Simulation summary

We ran rVV10 on Ge8H26Al2N4 (space group P-1) and found that its electron effective mass is 0.55 m_e. We ran DFT-PBEsol on SnCu6O8 (space group Fm-3m, cubic) (at 3 GPa) and found that its reflectance at 589 nm is 26.62 %, its refractive index at 589 nm is 2.721, its extinction coefficient at 589 nm is 0.993, its refractive index at 193 nm is 1.390 and its extinction coefficient at 193 nm is 1.094. We ran DFT-r2SCAN on Ag2B2SSe3 (space group P1, triclinic) (P1 order with 42% unlike pairs) and found that its volume is 18.2 Å³/atom. When C10H8BrNO2S (space group P-1, triclinic) is calculated with HSE06+D3, the calculated band gap is 4.64 eV. When Bi3Cu2Ag4Au3 (space group P3m1, trigonal) (on the lattice of Au3Ag4Cu2Sn3) is calculated with DFT-HSE06, the calculated band gap is 0.00 eV. Experiment gives FeS (phase not stated) at ambient pressure a band gap of 0.1 eV. When FeS (iron monosulfide) (space group P-6m2, hexagonal) (at 6 GPa) is calculated with MS1 (remark: not the ground state), the calculated band gap is 0.00 eV. When BaV3O8 (space group C2/m) is calculated with DFT-PBEsol (remark: doubtful: the average over energy may be far from the value at the Fermi level itself, and can even change the other way), the density of states within about 0.4 eV of the Fermi level is 0.308 states/eV per atom. When CuCoRhTa (space group F-43m, cubic) is calculated with r2SCAN-L, the formation energy is -0.22 eV/atom. We ran DFT-r2SCAN on HgSrGeSe4 (space group Ama2, orthorhombic) (at 1 GPa) and found that its electron effective mass is 0.46 m_e. We ran DFT-HSE06 on AlCr4Mo (space group F-43m, cubic) (+0.75% uniaxial strain along [110]) and found that its calculated band gap is 0.00 eV. When VS3 (space group P-1, triclinic) is calculated with HSE06+D3(BJ) (remark: doubtful), the calculated band gap is 1.47 eV. Experimentally, SrCrF6 (R-3m) has a volume of 12.52 Å³/atom (diffraction). When SrCrF6 (space group Fm-3m) is calculated with SCAN+rVV10, the volume is 18.8 Å³/atom. When Sr2MgHg3 (space group Cm) is calculated with DFT (LDA), the density of states within about 0.2 eV of the Fermi level is 0.656 states/eV per atom. When Y5P4S (space group Immm, orthorhombic) is calculated with PET-OMat-S (machine-learned potential), the bulk modulus is 84 GPa. We ran r2SCAN+rVV10 on K2Ga2O2TeS (space group Pmm2) and found that its density of states within about 0.2 eV of the Fermi level is 0.155 states/eV per atom. We ran DFT-r2SCAN on MoWNb2 (space group Fm-3m, cubic) and found that its density of states within about 0.2 eV of the Fermi level is 0.577 states/eV per atom and its mean Fermi velocity is 8.141 10⁵ m/s.